Simulation summary

[GGA-PBEsol] paraelectric NbLiO3 [R-3c], ε_[1-100] = +3%, uniaxial (remark: doubtful): mh* (harmonic average over directions) = 1.911 m₀
[rigid-ion Morse (force field)] SnTiCa2O6 [P4/mmm], P = 4 GPa: atomic volume = 11.9 Å³/atom
[PBE+D3(BJ)] PSe [P-3m1], [11-20] axis strained by +2.25%, remaining dimensions unchanged: energy difference ΔE with respect to the unstrained lattice = 4.084 meV per atom, uniaxial stress σ (positive in tension) = 3.040 GPa
[GGA-PBEsol] BaSi [Cmcm], P = 1 GPa (remark: without LO-TO splitting): highest-frequency Γ mode without LO–TO splitting = 357 1/cm
[revPBE] MgIrP2 [R3m]: average DOS within approximately ±0.2 eV of the Fermi level = 0.492 states/eV per atom, mean magnitude of the group velocity on the Fermi surface = 5.045 10⁵ m/s
[GGA-PBEsol] purple plague (Al2Au) [Fm-3m], ε_[111] = -0.5%, uniaxial: lowest optical phonon frequency at Γ (imaginary shown as negative) = 229.0 1/cm
[GFN1-xTB (tight binding)] In4P2AsSb [P-4m2], P = 8 GPa (remark: without LO-TO splitting): highest-frequency Γ mode without LO–TO splitting = 400 1/cm
[r²SCAN] SnSiO4 [Cmmm] (remark: doubtful: it includes the strain energy of another functional's geometry): enthalpy of formation = -2.29 eV/atom
[MACE-MPA-0 (machine-learned potential)] ZrGeO4 [Cmmm]: atomic volume = 11.5 Å³/atom; vs experiment: ZrGeO4 (I41/a): volume 10.41 Å³/atom (diffraction)
[GGA-PBEsol] ZrRuSi4 [Amm2] (remark: doubtful): average DOS within approximately ±0.2 eV of the Fermi level = 0.151 states/eV per atom
[PET-OMAD-S (machine-learned potential)] WNb [R-3m]: enthalpy of formation = -0.02 eV/atom
[HSE] SnSSe, atomically thin sheet: calculated E_gap = 1.66 eV
[r²SCAN] pentlandite Co9S8, under biaxial strain of -1% in the (001) plane: atomic volume = 13.3 Å³/atom; vs experiment: unstrained Co9S8 (Fm-3m): volume 14.39 Å³/atom (diffraction)
[DFT-LDA] Sn2HgAu9 [C2], under biaxial strain of +3% in the (001) plane: average DOS within approximately ±0.4 eV of the Fermi level = 0.298 states/eV per atom
[PET-OMAD-S (machine-learned potential)] Bi3Ga2In [P3m1]: enthalpy of formation = 0.07 eV/atom
[GGA-PBE] CoC2N2S2, atomically thin sheet, uniaxial strain of +6% in the sheet plane, transverse to the shortest primitive vector: work function = 5.07 eV
[GGA-PBEsol] Sc3Co2Si3 [Cmcm]: lattice constant a = 3.892 Å, b = 9.844 Å, cell length c = 12.69 Å, D_calc = 4.603 g/cm^3, ⟨dNN⟩ = 2.449 Å, minimum first-shell distance around Si = 2.255 Å
[GGA-PBE] Ga7P4As3 [R3m]: atomic volume = 22.1 Å³/atom
[DFT-LDA] BiAsSe2Te, sheet, -1% biaxial strain in its plane (remark: doubtful): CBM depth below vacuum = 5.16 eV
[MACE-MPA-0 (machine-learned potential)] Ti2ZrPb3O9 [Cmm2] (remark: without LO-TO splitting): highest-frequency Γ mode without LO–TO splitting = 765 1/cm
[HSE06@PBE] vacancy-ordered double perovskite K2PtBr6 [Fm-3m]: calculated E_gap = 1.84 eV
[LAK] PtGe2 [Pnnm], +3% shear strain between [010] and [100]: average DOS within approximately ±0.2 eV of the Fermi level = 0.339 states/eV per atom
[GGA-PBEsol] CrBr3, sheet: largest on-site spin moment = 2.767 Bohr magnetons
[GGA-PBEsol] NbTiO4 [Pmn21], under biaxial strain of -1.2% in the (100) plane: average DOS within approximately ±0.4 eV of the Fermi level = 0.449 states/eV per atom, energy difference ΔE with respect to the unstrained lattice = 4.289 meV per atom, ⟨σ∥⟩ (tension positive) = -4.792 GPa
[GGA-PBEsol] Sc2YAl2N5 [R-3m]: average ε∞ = 9.020, n_avg (long-wavelength limit, mean over directions) = 3.003, lowest optical phonon frequency at Γ (imaginary shown as negative) = 96.35 1/cm
[MACE-MPA-0 (machine-learned potential)] Ni2PtFe [Fm-3m]: atomic volume = 12.7 Å³/atom
[GGA-PBEsol] PtCrTi2 [Fm-3m] (remark: without LO-TO splitting): highest-frequency Γ mode without LO–TO splitting = 282 1/cm
[GGA-PBEsol] c-Na3PS4: atomic volume = 20.7 Å³/atom; vs experiment: Na3PS4 (P-421c): volume 21.44 Å³/atom (300 K, diffraction)
[GGA-PBE] Sn5Ge4Pb [R3m]: average DOS within approximately ±0.2 eV of the Fermi level = 0.144 states/eV per atom
[GGA-PBE] Ti2SrBaO6 [Imm2]: calculated E_gap = 1.94 eV; vs experiment: Ba0.5Sr0.5TiO3 (alloy, Pm-3m): optical gap 3.96 eV (film)
[PBE+D3(BJ)] Sn4S3Se3Te2 [Pm]: calculated E_gap = 0.00 eV
[PBE+D3(BJ)] VMoS2Se2 [P-6m2]: atomic volume = 18.2 Å³/atom